Calculated properties

Within r²SCAN, NiCu₄ in I4/m is found to have a V/N of 11.2 Å³ per atom. Within PBEsol, CaZrSiGeO7 in P1 is found to have a V/N of 12.9 Å³ per atom. Within PBEsol, ordered Hg₀.₂₅Mg₀.₇₅Te in Amm2 (uniaxially strained by +2% along [001]) is found to have a V/N of 33.8 Å³ per atom. Ga₄BAs₅ in I-4m2 (uniaxially strained by +2% along [100]) was studied in r²SCAN, where its V/N equals 21.0 Å³ per atom. MgP₄O₈ in P-1 was studied in MACE-MPA-0 (machine-learned potential), where its V/N equals 14.7 Å³ per atom. TiPtS₂Se₂ in Cm was studied in PET-MAD-S 1.6+D3(BJ) (machine-learned potential), where its V/N equals 20.4 Å³ per atom. LaPt in P6₃/mmc was studied in PBEsol, where its V/N equals 25.7 Å³ per atom. LaInGaAl₂ in Cmcm was studied in BEEF-vdW, where its V/N equals 22.8 Å³ per atom. Ca2MgCdO4 in Cmmm was studied in SG4, where its V/N equals 12.4 Å³ per atom. Within rMS-RPBEl, distrontium cuprate in Immm is found to have a V/N of 15.1 Å³ per atom. As measured, Sr2CuO3 (Immm) has a volume of 14.54 Å³/atom (diffraction). aluminum monotelluride in Fm-3m was studied in PET-OMAD-S (machine-learned potential), where its V/N equals 24.1 Å³ per atom. Within PBEsol, CaAgCu in P4/nmm is found to have a V/N of 20.6 Å³ per atom. Within PET-OMAD-S (machine-learned potential), ordered Ge₀.₂₅Si₀.₇₅ in R-3 (uniaxially strained by +1% along [0001]) is found to have a V/N of 18.7 Å³ per atom. BAl₃P₃As in Pmm2 was studied in GFN1-xTB (tight binding), where its V/N equals 19.0 Å³ per atom. Within PET-OMAD-S (machine-learned potential), ScInS₂ in P6₃/mmc (ε_biax = -3% in the (0001) plane) is found to have a V/N of 20.5 Å³ per atom. Within PET-MAD-S 1.6 (machine-learned potential), PbTiSe3 in P-1 is found to have a V/N of 26.2 Å³ per atom. Within PET-OMat-S (machine-learned potential), Fe₂O₅ in C2/m (remark: not the ground state) is found to have a V/N of 12.1 Å³ per atom. Within GAM, Rh₃Ge₂ in P-3m1 is found to have a V/N of 15.3 Å³ per atom. GaBNP in P3m1 (under 4 GPa pressure) was studied in r²SCAN, where its V/N equals 11.5 Å³ per atom. ScGaN2 in P2/m (-1.2% biaxial strain in the (100) plane) was studied in HSE06, where its V/N equals 10.2 Å³ per atom. Within SevenNet-l3i5 (machine-learned potential), lead scandium niobate in R-3 is found to have a V/N of 13.8 Å³ per atom. InAl₂NAs₂ in P3m1 (ε_biax = +3% in the (0001) plane) was studied in r²SCAN, where its V/N equals 21.1 Å³ per atom. In2Te in C2/m (-1.5% biaxial strain in the (001) plane) was studied in PBEsol, where its V/N equals 28.9 Å³ per atom. FeGa₂Al₆ in P-62m was studied in r²SCAN, where its V/N equals 15.4 Å³ per atom.